Computed values

| crystal | space group | system | measured | theory | remark | result |
|---|---|---|---|---|---|---|
| InGa6P7 | R3m, No. 160 | - | - | DFT (PBEsol) | - | hole conductivity effective mass (directional harmonic mean) 0.297 m_e; G_H 48.57 GPa; Hill Young's modulus E_H 121.5 GPa; elastic modulus C11 153.2 GPa; elastic modulus C12 48.22 GPa |
| TaCr2Mn | F-43m, No. 216 | +1.2% biaxial strain in the (111) plane | - | HSE06 hybrid DFT | without LO-TO splitting | highest Γ-point phonon frequency 309 1/cm |
| NaAlO2 | I-42d, No. 122 | - | NaAlO2 (β, Pna21): density 2.693 g/cm³ | HSE06 hybrid DFT | - | D_calc 2.782 g cm⁻³; mean nearest-neighbor separation 1.911 angstrom; a-axis length 5.020 angstrom; unit-cell edge length c 7.764 angstrom; ⟨d_NN⟩ (Na site, 4-fold coordination) 2.356 angstrom |
| Ca3In2As4 | C2/m, No. 12 | - | - | PET-OMat-S (machine-learned potential) | - | Debye characteristic temperature from elastic data 242.4 K |
| CsKNb2O6 | R3m, No. 160 | - | - | DFT (PBEsol) | - | static k value 21.4 |
| Mn2Fe2Ni | I4mm, No. 107 | -0.5% uniaxial strain along [001] | - | r2SCAN meta-GGA | - | average volume per atom 13.0 Å3/atom |
| Ru3RhAl4 | Pmmm, No. 47 | - | - | DFT (PBEsol) | - | formation energy -0.77 eV per atom |
| YScS2 | Cm, No. 8 | - | - | DFT-LDA | - | density of states N(E) averaged over approximately E_F ± 0.4 eV 0.377 states/eV per atom |
| ordered AlP0.8Sb0.2 | I-4m2, No. 119 | - | - | N12 | without LO-TO splitting | highest Γ-point phonon frequency 464 1/cm |
| ThOHBr | R-3m, No. 166 | - | - | r2SCAN+D4 | - | electron effective mass m* 2.89 m_e |
| Mg2GeZn2O5 | R3m | on the lattice of Mg2CdZn2O5 | - | DFT (PBEsol) | without LO-TO splitting | highest Γ-point phonon frequency 585 1/cm |
| Sc6Au4AlIn | I4/mmm, No. 139 | - | - | r2SCAN meta-GGA | - | density of states N(E) averaged over approximately E_F ± 0.4 eV 0.647 states/eV per atom |
| LaAu2Zn2 | I4/mmm, No. 139 | +1.5% uniaxial strain along [001] | - | r2SCAN meta-GGA | without LO-TO splitting | highest Γ-point phonon frequency 161 1/cm |
| ordered Ga0.25Al0.75N | P3m1, No. 156 | at 5 GPa | Ga0.25Al0.75N (alloy, P63mc): band gap 5.2 eV (film, doped, 295 K, photoluminescence) | HSE06 hybrid DFT | - | calculated band-gap energy 4.92 eV |
| BiSbTe3 | P2/m, No. 10 | at 0.5 GPa | BiSbTe3 (alloy, R-3m) at ambient pressure: highest zone-centre phonon 155.5 cm⁻¹ (Raman) | rVV10 | without LO-TO splitting | highest Γ-point phonon frequency 147 1/cm |
| InAl5Sb6 | P3m1 | - | - | r2SCAN meta-GGA | doubtful | c-axis lattice thermal conductivity at 300 K 11.87 W m-1 K-1 |
| Nb3W2Mo2 | R-3m, No. 166 | - | - | r2SCAN meta-GGA | - | a-axis length 4.540 angstrom; unit-cell edge length c 19.48 angstrom; D_calc 12.01 g cm⁻³; mean nearest-neighbor separation 2.757 angstrom |
| Sc3Zr | Cmmm, No. 65 | - | - | DFT (PBEsol) | - | formation energy 0.03 eV per atom |
| HfNb2Mo3 | Cmmm | on the lattice of TiNb2Mo3 | - | r2SCAN meta-GGA | - | density of states N(E) averaged over approximately E_F ± 0.2 eV 0.913 states/eV per atom |
| Ti4MoWAl6 | C2/m | - | - | HSE06 hybrid DFT | - | density of states N(E) averaged over approximately E_F ± 0.4 eV 0.480 states/eV per atom |
| WRu3 | Pmm2, No. 25 | - | - | MACE-MPA-0 (machine-learned potential) | - | lowest ω_opt(Γ) (< 0 if imaginary) 98.31 1/cm |
| ordered Ga0.75Al0.25N | P-43m, No. 215 | +1.6% uniaxial strain along [001] | Ga0.75Al0.25N (alloy, amorphous): electron mobility 63.1 cm²/(V s) (film, 4.6e+10 carriers per cm³, Hall mobility, undoped, pulsed laser deposited) | PBEsol on HSE06 bands with spin–orbit coupling | - | electron mobility averaged over all directions at 300 K 1356 cm2/V·s; electron mobility parallel to the applied stress at 300 K 1359 cm2/V·s; mean electron mobility transverse to the applied stress at 300 K 1354 cm2/V·s; hole mobility μ_h at 300 K (averaged over directions) 69.02 cm2/V·s; 300 K mobility of holes in the loading direction 57.79 cm2/V·s; 300 K mobility of holes averaged over directions perpendicular to the stress 74.63 cm2/V·s |
| SrCaAlNbO6 | F-43m, No. 216 | - | - | AM05 | doubtful: the cell and its end members may not have kept one structure | enthalpy of mixing ΔH_mix from the Fm-3m end members Sr2AlNbO6 and Ca2AlNbO6 2.797 meV per atom |
| K3YLu2Te6 | C2/m, No. 12 | - | - | WC | - | calculated band-gap energy 1.26 eV |
| Ge8SiC | Imm2, No. 44 | - | - | PET-OMAD-S (machine-learned potential) | - | lowest ω_opt(Γ) (< 0 if imaginary) 58.57 1/cm |
| Ag3GaP2O8 | C2/m | - | - | DFT-LDA | doubtful | hole conductivity effective mass (directional harmonic mean) 2.946 m_e |
| ReAlPb | I4mm, No. 107 | - | - | r2SCAN meta-GGA | - | lowest ω_opt(Γ) (< 0 if imaginary) 99.72 1/cm |
| TiNiCuZn | F-43m, No. 216 | - | - | r2SCAN meta-GGA | - | room-temperature resistivity 45.2 μΩ-cm |
| CeSnO4 | P4/mmm, No. 123 | 1 + 1 superlattice | - | HSE06 hybrid DFT | - | formation energy -2.41 eV per atom |
| ordered Ge0.125Si0.875 | P-4m2, No. 115 | +4.5% biaxial strain in the (001) plane | - | PET-OMat-S (machine-learned potential) | - | energy relative to the unstrained structure 37.67 meV per atom; mean in-plane stress σ_∥ (positive = tensile) 5.956 GPa |
| In4GaAlP6 | P3m1, No. 156 | - | - | r2SCAN meta-GGA | - | hole conductivity effective mass (directional harmonic mean) 0.256 m_e |
| In4BP5 | R3m | - | - | DFT-LDA | doubtful: it includes the strain energy of another functional's geometry | formation energy 0.01 eV per atom |